Computed values

Compound & Symmetry & Case & Functional & Remark & Result & experiment \\
\hline
Hf3ZrC2N2 & I4/mmm & - & r²SCAN & - & length of lattice vector a 4.593 angstrom; c 9.177 angstrom; density 11.64 g/cc; mean nearest-neighbour distance 2.286 angstrom; shortest center-to-vertex distance in the C coordination polyhedron 2.271 angstrom; largest C–ligand distance in the first coordination shell 2.318 angstrom & - \\
InGaSc2N4 & P3m1 & on the lattice of InGaAl2N4 & r²SCAN & - & lowest q = 0 optical phonon frequency ν$_{opt}$ (minus sign if imaginary) 39.64 cm-1 & - \\
PtSe$_{2}$ (platinum diselenide) & - & 2D form & LDA (VWN) & - & theoretical E$_{gap}$ 1.30 eV & - \\
vanadium dioxide(R) & - & - & PBEsol & - & volume per atom 9.6 Å³ per atom & volume = 9.77 Å³/atom (diffraction) \\
LiBiO$_{3}$ (lithium bismuthate) & R-3c & (0001) in-plane biaxial strain of -1% & PBE & - & length of lattice vector a 5.398 angstrom; c 14.58 angstrom; density 7.145 g/cc; mean nearest-neighbour distance 1.946 angstrom; shortest center-to-vertex distance in the Bi coordination polyhedron 2.132 angstrom; largest Bi–ligand distance in the first coordination shell 2.132 angstrom & - \\
ordered Ge$_{0.5}$Si$_{0.5}$O$_{2}$ & Cmmm & +3% biaxial strain parallel to (001), zero out-of-plane strain & PBE & - & strain energy per atom 20.15 meV/atom; average of the two in-plane principal stresses (tension taken as positive) 10.85 GPa & - \\
Nb$_{4}$TiCN$_{4}$ & R3m & under an applied pressure of 2.5 GPa & PBE & - & volume per atom 10.6 Å³ per atom & - \\
Pb2GeSiO8 & Cmm2 & - & PBEsol & - & volume per atom 11.2 Å³ per atom & - \\
Ca3Sc2N4 & C2/c & - & PBE & - & density 3.089 g/cc; mean nearest-neighbour distance 2.245 angstrom; length of lattice vector a 10.92 angstrom; lattice parameter b 8.501 angstrom; c 6.167 angstrom; lattice parameter β (conventional cell) 90.53 deg & - \\
Cr$_{2}$WHfN$_{4}$ & P3m1 & (0001) in-plane biaxial strain of -3% & SevenNet-l3i5 (machine-learned potential) & - & strain energy per atom 18.99 meV/atom; average of the two in-plane principal stresses (tension taken as positive) -11.82 GPa & - \\
PdPtTe2 & Pmmm & +3% uniaxial strain along [001] & PBEsol & - & density of states within about 0.2 eV of the Fermi energy 0.233 states/eV per atom; average v$_{F}$ 4.477 10⁵ m/s; strain energy per atom 4.464 meV/atom & - \\
ordered Sc$_{0.5}$In$_{0.5}$N & C2/m & - & PBEsol & - & CBM effective mass 0.44 m0 & - \\
Mn$_{2}$ZnS$_{3}$ & C2/m & C2/m ordering & optB88-vdW & not the ground state; doubtful: it includes the strain energy of another functional's geometry & formation energy from the elements -0.59 eV per atom & - \\
ordered Li$_{3}$Cd$_{0.5}$Zn$_{0.5}$ & R-3m & -3.6% biaxial strain parallel to (0001), zero out-of-plane strain & PBEsol & - & theoretical E$_{gap}$ 0.00 eV & - \\
NbMoN$_{2}$ & P3m1 & under an applied pressure of 4 GPa & PBE & - & relative volume change -1.777 % & - \\
Cs$_{3}$Sb (cesium antimonide) & Fm-3m & under an applied pressure of 2 GPa & LDA & without LO-TO splitting & highest Γ-point phonon frequency 96 cm-1 & - \\
Fe$_{3}$Co$_{4}$Ni$_{5}$ & Pmmm & - & PBE & - & length of lattice vector a 3.533 angstrom; lattice parameter b 3.579 angstrom; c 10.54 angstrom; density 8.680 g/cc; mean nearest-neighbour distance 2.488 angstrom & - \\
Li$_{2}$CSe$_{3}$ & P6$_{3}$/mcm & - & r²SCAN & - & formation energy from the elements -0.40 eV per atom & - \\
TiSiC$_{2}$ & P3m1 & (0001) in-plane biaxial strain of -1% & PBEsol & - & theoretical smallest valence-to-conduction band gap at the same k-point 1.288 eV & - \\
MgCdZn2O4 & Pm & +1.2% uniaxial strain along [010] & PBE & - & largest Mg–ligand distance in the first coordination shell 2.037 angstrom; mean strain normal to the load axis -0.413 % & - \\
3R-tungsten disulfide & R3m & - & PET-MAD-S 1.6 (machine-learned potential) & doubtful: it includes the strain energy of another functional's geometry & formation energy from the elements -0.94 eV per atom & WS2 (hexagonal, P63/mmc): formation enthalpy = -259.4 kJ/mol, or -0.8962 eV/atom (298 K) \\
HfTi$_{2}$Nb$_{2}$N$_{5}$ & R-3m & +1.2% axial strain in the [11-20] direction & PET-MAD-S 1.6 (machine-learned potential) & - & strain energy per atom 1.167 meV/atom; σ (uniaxial, tension positive) 3.004 GPa & - \\
NiGaAlO$_{4}$ & Imma & - & PBE+U & - & volume per atom 10.2 Å³ per atom & - \\
YSc$_{2}$N$_{3}$ & P-3m1 & ε = +2% along [0001], all other strain components zero & PBE & without LO-TO splitting & highest Γ-point phonon frequency 589 cm-1 & - \\
Ge$_{2}$SiN$_{4}$ & Cc & - & PBEsol & - & volume per atom 10.8 Å³ per atom & - \\
GeC (germanium carbide) & P-6m2 & - & rev-vdW-DF2 & - & theoretical smallest valence-to-conduction band gap at the same k-point 1.468 eV & - \\
LaZn & Pm-3m & on the lattice of YZn & SevenNet-0 (machine-learned potential) & - & compression modulus 76 GPa & - \\
AgGaSeTe & P3m1 & -1.6% axial strain in the [0001] direction & PET-OMat-S (machine-learned potential) & - & volume per atom 23.3 Å³ per atom & - \\
ordered In$_{0.5}$Al$_{0.5}$N & P3m1 & - & PET-OMat-S (machine-learned potential) & without LO-TO splitting & highest Γ-point phonon frequency 694 cm-1 & - \\
triclinic copper tungstate & - & - & LDA & doubtful & volume per atom 10.3 Å³ per atom & volume = 11.10 Å³/atom (diffraction) \\
NbSe$_{2}$ (niobium diselenide) & - & 2D form, uniaxial strain of +1% in the sheet plane, transverse to the shortest primitive vector & PBEsol & - & WF 5.61 eV & - \\
PdCu$_{5}$Sn$_{2}$ & Pm & - & AM05 & doubtful: it includes the strain energy of another functional's geometry & formation energy from the elements -0.13 eV per atom & - \\